DFT results

## rhombohedral LaRh₃ (No. 166), at p = 12 GPa
PBEsol results
lattice constant a: 5.165 Å
lattice constant c: 25.79 Å
density: 11.23 g/cm³
mean distance to the nearest neighbour: 2.681 Å
experiment: LaRh3 (PuNi3 type, high-temperature form, R-3m) at ambient pressure: a = 5.326, c = 26.46 Å (X-ray diffraction)

## ScAlN2 (R-3m)
PBE results
lattice constant a: 3.047 Å
lattice constant c: 29.78 Å
density: 4.158 g/cm³
mean distance to the nearest neighbour: 2.137 Å
shortest distance from Al to its first shell of neighbours: 2.092 Å
longest distance from Al to its first shell of neighbours: 2.113 Å

## orthorhombic Fe₄Co (No. 69), ε_[100] = +3%, uniaxial
PBEsol results
lattice constant a: 2.873 Å
lattice constant b: 3.915 Å
lattice constant c: 19.56 Å
density: 8.525 g/cm³
mean distance to the nearest neighbour: 2.422 Å
shortest distance from Co to its first shell of neighbours: 2.418 Å

## tetragonal Zr₂TiSiO₈ (No. 119)
PBE results
lattice constant a: 6.769 Å
lattice constant c: 6.225 Å
density: 4.498 g/cm³
mean distance to the nearest neighbour: 1.797 Å

## orthorhombic InGaAsSb (No. 25), -1.5% (001) biaxial strain
PBEsol results
lattice constant a: 4.222 Å
lattice constant b: 4.262 Å
lattice constant c: 6.215 Å
density: 5.660 g/cm³
mean distance to the nearest neighbour: 2.567 Å
shortest distance from As to its first shell of neighbours: 2.506 Å

## rock-salt lithium bromide (No. 225)
PBEsol results
lattice constant a: 5.410 Å
density: 3.643 g/cm³
mean distance to the nearest neighbour: 2.705 Å
shortest distance from Li to its first shell of neighbours: 2.705 Å
longest distance from Li to its first shell of neighbours: 2.705 Å
experiment: a = 5.489 Å (X-ray diffraction), density 3.464 g/cm³ (298 K, given as specific gravity)

## hexagonal YMn₃Nb₃Ge₆ (No. 183), +0.8% (0001) biaxial strain
PBEsol results
lattice constant a: 5.424 Å
lattice constant c: 8.304 Å
density: 7.599 g/cm³
mean distance to the nearest neighbour: 2.564 Å
shortest distance from Nb to its first shell of neighbours: 2.712 Å
longest distance from Nb to its first shell of neighbours: 2.814 Å

## tetragonal Rb₂V₄O₉ (No. 84)
PBE+U results
lattice constant a: 5.789 Å
lattice constant c: 15.21 Å

## trigonal AuNiPdSn (No. 156), -3% (112̄0) biaxial strain
PBEsol results
lattice constant a: 3.950 Å
lattice constant c: 4.978 Å
density: 11.46 g/cm³
mean distance to the nearest neighbour: 2.481 Å
shortest distance from Au to its first shell of neighbours: 2.462 Å
longest distance from Au to its first shell of neighbours: 2.832 Å

## tetragonal Ba₂CuTlO₅ (No. 123), +2% (001) biaxial strain
PBE results
lattice constant a: 3.917 Å
lattice constant c: 9.598 Å
density: 7.022 g/cm³
mean distance to the nearest neighbour: 2.247 Å
shortest distance from Ba to its first shell of neighbours: 2.710 Å
longest distance from Ba to its first shell of neighbours: 2.864 Å
experiment: unstrained Ba2CuTlO5 (P4/mmm): a = 3.859 Å (O5-delta)

## Mo3WTe8 (Imm2), -1% biaxial strain in the (010) plane
r2SCAN+rVV10 results
lattice constant a: 3.511 Å
lattice constant b: 28.57 Å
lattice constant c: 6.082 Å
density: 8.126 g/cm³
mean distance to the nearest neighbour: 2.718 Å
shortest distance from Te to its first shell of neighbours: 2.717 Å

## orthorhombic Cr₂Mn₂O₇ (No. 43)
PBE+U results
lattice constant a: 7.957 Å
lattice constant b: 20.65 Å
lattice constant c: 6.741 Å

## tetragonal Mg₈Sc₂Fe (No. 123)
PBE results
lattice constant a: 4.594 Å
lattice constant c: 11.61 Å

## orthorhombic aluminium titanate (No. 36), ε_[010] = +3%, uniaxial
PBEsol results
lattice constant a: 3.589 Å
lattice constant b: 9.734 Å
lattice constant c: 9.510 Å
density: 3.635 g/cm³
mean distance to the nearest neighbour: 1.865 Å
shortest distance from Ti to its first shell of neighbours: 1.840 Å
experiment: unstrained Al2TiO5 (Cmcm): density 3.7 g/cm³

## trigonal HfSnS₂Te₂ (No. 156)
PBE+D3(BJ) results
lattice constant a: 3.793 Å
lattice constant c: 12.68 Å
density: 6.481 g/cm³
mean distance to the nearest neighbour: 2.690 Å
shortest distance from Hf to its first shell of neighbours: 2.540 Å
longest distance from Hf to its first shell of neighbours: 2.540 Å

## monoclinic Ta₂Nb₃TiC₆ (No. 6), ε_[010] = -2.4%, uniaxial
r²SCAN results
lattice constant a: 5.479 Å
lattice constant b: 3.076 Å
lattice constant c: 7.763 Å
density: 9.655 g/cm³
mean distance to the nearest neighbour: 2.199 Å
shortest distance from Ta to its first shell of neighbours: 2.197 Å

## rhombohedral TiInO₃ (No. 161)
PBEsol results
lattice constant a: 5.449 Å
lattice constant c: 13.18 Å
density: 6.194 g/cm³
mean distance to the nearest neighbour: 2.001 Å

## w-boron nitride (No. 186), ε_[11̄00] = +2%, uniaxial
LDA results
lattice constant a: 2.563 Å
lattice constant c: 4.176 Å
density: 3.508 g/cm³
mean distance to the nearest neighbour: 1.556 Å
shortest distance from N to its first shell of neighbours: 1.556 Å
longest distance from N to its first shell of neighbours: 1.574 Å
experiment: unstrained BN (w-BN, P63mc): a = 2.55, c = 4.213 Å (298 K, X-ray structural analysis); unstrained BN (w-BN, wurtzite-like, P63mc): density 3.49 g/cm³

## monoclinic ZrMnAu (No. 12)
PBEsol results
lattice constant a: 10.92 Å
lattice constant b: 3.031 Å
lattice constant c: 6.627 Å
density: 11.07 g/cm³
mean distance to the nearest neighbour: 2.704 Å
β of the conventional cell: 110.2 °

## tetragonal PTO, ε_[110] = +4.5%, uniaxial
PBEsol results
lattice constant a: 3.963 Å
mean distance to the nearest neighbour: 2.022 Å
shortest distance from Ti to its first shell of neighbours: 1.789 Å
longest distance from Ti to its first shell of neighbours: 1.998 Å
experiment: unstrained PbTiO3 (tetragonal perovskite, P4mm): a = 3.899, c = 4.153 Å

## B20 cobalt monosilicide
PBEsol results
lattice constant a: 4.386 Å
density: 6.849 g/cm³
mean distance to the nearest neighbour: 2.298 Å
shortest distance from Co to another atom: 2.298 Å
experiment: a = 4.447 Å (FeSi type (B20), X-ray diffraction), density 6.6 g/cm³ (cubic)

## monoclinic SrHfSb₆ (No. 8), at p = 6 GPa
PBE results
lattice constant a: 8.948 Å
lattice constant b: 8.353 Å
lattice constant c: 5.699 Å
density: 8.029 g/cm³
mean distance to the nearest neighbour: 2.978 Å
shortest distance from Hf to its first shell of neighbours: 2.976 Å

## Hf2Nb5N7 (C2/m)
PBE results
lattice constant a: 10.57 Å
lattice constant b: 3.133 Å
lattice constant c: 9.463 Å
density: 9.813 g/cm³
mean distance to the nearest neighbour: 2.196 Å
β of the conventional cell: 96.80 °

## aluminum antimonide, ε_[111] = -1%, uniaxial
PBE results
lattice constant a: 6.220 Å
density: 4.106 g/cm³
mean distance to the nearest neighbour: 2.685 Å
shortest distance from Sb to its first shell of neighbours: 2.685 Å
longest distance from Sb to its first shell of neighbours: 2.696 Å
mean transverse strain: 0.209 %
experiment: unstrained AlSb (F-43m): a = 6.13 Å (single crystal, 300 K); unstrained AlSb (cubic, F-43m): density 4.26 g/cm³ (298 K)

## orthorhombic VNbO₄ (No. 51)
PBE results
lattice constant a: 6.152 Å
lattice constant b: 3.972 Å
lattice constant c: 8.798 Å
density: 3.210 g/cm³
mean distance to the nearest neighbour: 1.886 Å

## GdPtHgCd (F-43m)
PBE results
lattice constant a: 7.047 Å
density: 12.63 g/cm³
mean distance to the nearest neighbour: 3.051 Å

## Pb2FeTaO6 (P4/mmm), +1.6% biaxial strain in the (001) plane
PBEsol results
remark: not the ground state
lattice constant a: 4.006 Å
lattice constant c: 7.871 Å
density: 9.823 g/cm³
mean distance to the nearest neighbour: 2.113 Å
shortest distance from Pb to its first shell of neighbours: 2.629 Å
longest distance from Pb to its first shell of neighbours: 3.000 Å

## monoclinic In₄Al₂N₄AsP (No. 8), ε_[010] = +2%, uniaxial
r²SCAN results
lattice constant a: 13.15 Å
lattice constant b: 3.768 Å
lattice constant c: 8.723 Å
density: 5.390 g/cm³
mean distance to the nearest neighbour: 2.092 Å
shortest distance from As to its first shell of neighbours: 2.368 Å

## monoclinic Ni₃Te₂ (No. 11), -0.5% (001) biaxial strain
PBEsol results
lattice constant a: 5.972 Å
lattice constant b: 3.722 Å
lattice constant c: 7.447 Å
density: 8.658 g/cm³
mean distance to the nearest neighbour: 2.496 Å
shortest distance from Ni to its first shell of neighbours: 2.475 Å
experiment: Ni3Te2 (P21/m): a = 7.538, b = 3.793, c = 6.088 Å (database entry of the structure in J. Alloys Compd. 376, on the paper's own axes)

## 2H-tungsten diselenide, at p = 3 GPa
PBE+D3(BJ) results
lattice constant a: 3.249 Å
lattice constant c: 12.43 Å
density: 9.987 g/cm³
mean distance to the nearest neighbour: 2.525 Å
shortest distance from Se to its first shell of neighbours: 2.525 Å
longest distance from Se to its first shell of neighbours: 2.525 Å
experiment: WSe2 (hexagonal, P63/mmc) at ambient pressure: a = 3.29, c = 12.95 Å, density 9 g/cm³

## orthorhombic TaPt₃ (No. 59)
r²SCAN results
lattice constant a: 4.590 Å
lattice constant b: 5.571 Å
lattice constant c: 4.894 Å
density: 20.33 g/cm³
mean distance to the nearest neighbour: 2.779 Å
shortest distance from Pt to its first shell of neighbours: 2.774 Å
experiment: a = 4.56, b = 5.538, c = 4.874 Å (diffraction, on the paper's own axes)

## trigonal NaCdCrF₆ (No. 163)
PBE+U results
lattice constant a: 5.520 Å
lattice constant c: 9.398 Å